First-principles data

crystal & symmetry & case & theory & remark & result & experimental value \\
\hline
Ta & Im-3m & (110) surface, 21.1 Å film & PW91 & - & E_vac − EF 4.8 eV & work function 4.8 eV (bcc, single crystal, (110) face, thermionic emission) \\
HfSn2S6 & #12 & two-dimensional (2D) nanosheet, layer number N = 1 & LDA & - & mh* (harmonic average over directions) 0.347 m0 & - \\
AlGaMgO4 & #160 & neutral V_{O} defect (next to 3 Ga), 28-site supercell, all Δμ = 0 relative to the elemental phases & RPBE+D3 & doubtful: it includes the strain energy of another functional's geometry & formation energy E_f 2.1 eV & - \\
HfSeTe & P3m1 & - & vdW-DF2 & doubtful: it includes the strain energy of another functional's geometry & formation energy from the elements -1.0 eV per atom & - \\
3R-tungsten disulfide & - & two-dimensional (2D) nanosheet, layer number N = 1 & LDA & - & theoretical bandgap energy 1.9 eV & WS2 (R3m): optical gap 2.0 eV (nanostructure, 1 layer, 295 K, photoluminescence) \\
TiCrP & #189 & (10-10) slab, 5.5 Å thick layer & PET-OMat-S (machine-learned potential) & - & surface energy γ 2.4 J m-2 & - \\
Mg3ZnGe4O12 & #5 & - & GGA-PBE & - & formation energy from the elements -2.0 eV per atom & - \\
beta-tin nitride & - & (0001) slab, 6.9 Å thick layer & LDA & doubtful: it includes the strain energy of another functional's geometry & surface energy γ 1.8 J m-2 & - \\
wurtzite Si0.5Ge0.5 & #186 & - & LDA & - & theoretical bandgap energy 0.3 eV & Si0.5Ge0.5 (alloy, amorphous): optical gap 1.45 eV (film, hydrogenated a-Si,Ge:H, about 50 at.% Ge, glow discharge, Tauc plot) \\
Bi4Sb2Te9 & #8 & - & PET-MAD-S 1.6+D3(BJ) (machine-learned potential) & without LO-TO splitting & maximum zone-center phonon frequency (no LO-TO splitting) 165 cm-1 & - \\
Cd2SSe & P4/mmm & (110) surface, 5.5 Å film & r²SCAN & - & electron affinity χ 4.4 eV & - \\
InGaN2 & R3m & - & PBE+D3 & - & theoretical maximum gap around the Fermi energy 0.242 eV; theoretical E_LUMO − E_HOMO 0.242 eV & In0.5Ga0.5N (alloy, wurtzite, P63mc): band gap 1.75 eV (film, 295 K, optical absorption) \\
hexagonal iron germanide & #191 & (10-10) slab, 15.6 Å thick layer & PET-OMat-S (machine-learned potential) & - & surface energy γ 1.2 J m-2 & - \\
alpha-SnO & P4/nmm & - & LDA & - & near-Fermi-level density of states (DOS, window half-width ≈ 0.4 eV) 0.053 states/eV per atom & - \\
FeCoNi & #44 & (100) slab, 6.2 Å thick layer & RPBE & - & near-Fermi-level density of states (DOS, window half-width ≈ 0.2 eV) 1.147 states/eV per atom; degree of spin polarisation around EF -75.65 %; largest on-site spin moment 3.032 Bohr magnetons & - \\
chalcopyrite AgInS2 & I-42d & (110) surface, 6.2 Å film & PBEsol+D3 & doubtful: it includes the strain energy of another functional's geometry & surface energy γ 0.7 J m-2 & - \\